Computed values

crystal & symmetry & system & method & remark & result & experimental value \\
\hline
RuPdSi$_{4}$ (ruthenium palladium silicide) & R-3m & (11-20) facet, 4.0 Å film & AM05 & doubtful: the run may have ended in a false, metastable or unconverged electronic or spin state & DOS within ~0.2 eV of E$_{F}$ 0.578 states/eV per atom & - \\
rhombohedral LaCoO$_{3}$(11-20) & - & 10.8 Å film & DFT (PBEsol) & doubtful & DOS within ~0.2 eV of E$_{F}$ 0.636 states/eV per atom & - \\
CoCu intermetallic & R-3m & neutral Cu-site vacancy (V$_{\mathrm{Cu}}$), 32-atom cell & DFT (PBEsol) & - & mean outward relaxation of the nearest neighbours around the defect -0.038 angstrom; maximum host-atom displacement Δr$_{max}$ 0.053 angstrom & - \\
rhombohedral Cr2S3 & R-3 & As substituting for S, 1 in 18 & DFT (PBEsol) & - & total magnetic moment per cell 0.999 μB; largest atomic spin magnetic moment 2.463 μB & - \\
GeSiN$_{2}$S & Cm & - & WC & doubtful: it includes the strain energy of another functional's geometry & ΔH$_{f}$ -0.55 eV/atom & - \\
Hf$_{2}$ZrSe$_{6}$ (hafnium zirconium selenide) & C2/m & two-dimensional (2D) nanosheet, 2 layers & PBE0@PBE & - & calculated lowest direct bandgap 2.051 eV & - \\
CoNiAl$_{2}$ intermetallic & I4/mmm & (100) facet, 10.1 Å film & DFT (PBE) & - & DOS within ~0.2 eV of E$_{F}$ 0.629 states/eV per atom; spin polarization around the Fermi energy 0.15 %; largest atomic spin magnetic moment 0.061 μB & - \\
Ba$_{3}$Sr intermetallic & Fm-3m & (110) facet, 6.8 Å film & PBE+D3(BJ) & - & DOS within ~0.2 eV of E$_{F}$ 1.478 states/eV per atom & - \\
calcite-type CrBO$_{3}$ & - & substitutional Fe on the Cr site (Fe$_{\mathrm{Cr}}$), 1 in 8 & DFT (PBEsol) & - & lattice parameter a 4.556 angstrom; c-axis lattice parameter 14.10 angstrom; average nearest-neighbor distance at the 6-coordinate dopant site 1.944 angstrom; relative change in volume per atom -1.010 % & - \\
CdHgS$_{2}$ (cadmium mercury sulfide) & Pmn2$_{1}$ & (100) facet, 12.7 Å film & PBE+D3(BJ) & - & VBM depth below vacuum 5.69 eV & - \\
CaAg intermetallic & R-3m & - & DFT (LDA) & - & bulk modulus B 52 GPa & - \\
Ge$_{2}$Al$_{2}$S$_{5}$ & P-3m1 & two-dimensional (2D) nanosheet, 1 layer & DFT (LDA) & - & electron affinity 5.49 eV & - \\
CoNiSi$_{4}$ (cobalt nickel silicide) & P4/nmm & (100) facet, 7.5 Å film & DFT (r2SCAN) & - & DOS within ~0.2 eV of E$_{F}$ 0.383 states/eV per atom & - \\
SiGeCO$_{6}$ & P2 & - & DFT (PBEsol) & - & V/N 12.2 Å³ per atom & - \\
Sn & - & slab model of the (100) surface, about 9 Å thick, with Si for the outermost Sn & DFT (PBE) & - & work function Φ 4.65 eV & - \\
InGaNSb & R3m & - & PW91 & - & lowest ω$_{opt}$(Γ) (< 0 if imaginary) 57.98 1/cm & - \\
Si$_{7}$CGe$_{6}$ & R3m & neutral Si-site vacancy (V$_{\mathrm{Si}}$) (site 3 of 7), 42-atom cell & DFT (r2SCAN) & - & DOS within ~0.4 eV of E$_{F}$ 0.209 states/eV per atom & - \\
half-Heusler ScAuSn(110) & - & 6.9 Å film & LAK & doubtful: it includes the strain energy of another functional's geometry & surface energy 1.20 J m⁻² & - \\
ScZnAlO$_{4}$ (scandium zinc aluminum oxide) & R3m & (11-20) facet, 8.0 Å film & DFT (PBEsol) & - & VBM depth below vacuum 5.89 eV & - \\
ScAlN$_{2}$ (scandium aluminum nitride) & P-3m1 & substitutional Cd on the Al site (Cd$_{\mathrm{Al}}$) (site 1 of 2), 1 in 12 & MACE-MPA-0 (machine-learned potential) & - & energy of substitution 5.14 eV & - \\
rock-salt HfN & Fm-3m & (001) surface, 20.4 Å film & optB88-vdW & - & work function Φ 2.27 eV & HfN (Fm-3m): work function = 3.7 eV \\
24H-CdI2 & P3m1 & sheet, 1 layer & optB88-vdW & - & calculated lowest direct bandgap 2.803 eV & CdI2 (P63mc): smallest direct gap = 3.8 eV (at an unstated temperature, by optical reflectivity, on a single crystal) \\
WSiGe & Pmmn & - & DFT (PBE) & - & V/N 14.5 Å³ per atom & - \\
ScHfCu$_{2}$ intermetallic & P4/mmm & - & DFT (PBE) & - & calculated band gap 0.00 eV & - \\